trigonal Cd₂MgPAs (space group P3m1), (11-20)-oriented surface, 6.3 Å film
functional: HSE06@PBE
calculated band gap: 0.5 eV

Co4NiSi10 (space group C2/m), Ge substituting for Si (site 4 of 5), 1 in 30
functional: LDA
density of states within about 0.4 eV of the Fermi level: 0.293 states/eV per atom

monoclinic PtTiSi₂ (space group Pm), Au substituting for Pt (Au_Pt) (site 2 of 4), 1 in 8
functional: MACE-MPA-0 (machine-learned potential)
substitution energy: 1.4 eV

Ge₄Se₃S, two-dimensional crystal
functional: HSE
remark: doubtful: it includes the strain energy of another functional's geometry
energy of mixing from GeSe and GeS as such sheets: 0.057 meV/atom

hexagonal zirconium disulphide (ZrS₂) (space group P6₃mc), two-dimensional crystal, 1 layer
functional: r2SCAN+rVV10
remark: doubtful: it includes the strain energy of another functional's geometry
formation energy: -1.8 eV/atom

cubic GaAl₃Sb₄ (space group P-43m), neutral Al vacancy (V_Al), 32-atom cell
functional: GGA-PBEsol
mean outward shift of the defect site's first shell of neighbours: -0.354 Å
largest shift of a host atom: 0.370 Å

GaAlP2 (space group Pmn21), neutral Ga vacancy, 32-atom cell
functional: HSE
remark: doubtful
net spin moment of the cell: 3 μB

hexagonal Ge₃Si (space group P6₃mc), Ga substituting for Ge (Ga_Ge) (next to 4 Ge), 1 in 24
functional: GGA-PBEsol
substitution energy: 0.1 eV

tetragonal RuNi (space group P4/mmm), (110)-oriented surface, 10.9 Å film
functional: GGA-PBEsol
surface energy: 3.0 J/m2

Ga3AlP4 (space group P-4m2), As substituting for P (next to 4 Ga), 1 in 16
functional: rSCAN
remark: doubtful: it includes the strain energy of another functional's geometry
substitution energy: 0.2 eV

β-tritin tetranitride
functional: r²SCAN
volume: 17 Å³/atom

SnBaS₂, film, in (010) orientation,, about 12 Å thick, with Sr for the outermost Ba
functional: GGA-PBEsol
mean distance to the nearest neighbour: 2.666 Å
height between the outermost atoms: 8.976 Å
distance from a replaced site to the nearest atom of the rest of the film: 2.843 Å

HfTiN2 (space group P2/m), W substituting for Ti (site 2 of 2), 1 in 6
functional: GGA-PBE
density of states within about 0.4 eV of the Fermi level: 0.417 states/eV per atom

trigonal ZnCd₂MgS₄ (space group P3m1)
functional: GGA-PBEsol
volume: 23 Å³/atom

tetragonal NbTaGa₂O₈ (space group I-42d)
functional: MACE-MPA-0 (machine-learned potential)
bulk modulus: 170 GPa

tetragonal PdPtFe₂ (space group I4/mmm)
functional: r2SCAN+rVV10
remark: doubtful: it includes the strain energy of another functional's geometry
formation energy: -0.2 eV/atom

YAgO2 (space group P63/mmc), N substituting for O, 1 in 16
functional: vdW-DF-C09
calculated widest gap near the Fermi level: 2.244 eV
calculated gap between filled and empty levels: 0.000 eV

orthorhombic CuMg₆Sb (space group Amm2), neutral Cu vacancy (V_Cu), 32-atom cell
functional: r²SCAN
mean outward shift of the defect site's first shell of neighbours: 0.011 Å
largest shift of a host atom: 0.124 Å

monoclinic BiSbS₃ (space group Cm), Pb substituting for Bi (Pb_Bi) (3-fold site), 1 in 6
functional: LDA
remark: doubtful
net spin moment of the cell: 0.028 μB
largest spin moment on one atom: 0.004 μB

monoclinic Ti₄Si₃Ge (space group P2/m), neutral Ti vacancy (V_Ti) (site 2 of 2), 32-atom cell
functional: PW91
density of states within about 0.4 eV of the Fermi level: 0.631 states/eV per atom

tetragonal NiCoSi₄ (space group P4/mmm), (101)-oriented surface, 6.2 Å film
functional: GGA-PBE
remark: doubtful: it includes the strain energy of another functional's geometry
surface energy: 1.3 J/m2

monoclinic Al₂GeSiO₇ (space group Cm)
functional: rigid-ion Morse (force field)
volume: 10 Å³/atom

tetragonal magnesium chromite (MgCr₂O₄) (space group I4₁/amd)
functional: GGA-PBEsol
largest spin moment on one atom: 2.312 μB
experiment: ordered moment = 1.94 μB (for Cr, neutron diffraction)

HfZrO4 (space group P21), N substituting for O (site 2 of 4), 12.5% N
functional: GGA-PBEsol
lattice constant a: 5.159 Å
lattice constant b: 5.200 Å
lattice constant c: 5.265 Å
mean distance from the doped site to its 3 nearest neighbours: 2.134 Å
change in volume per atom: 1.120 %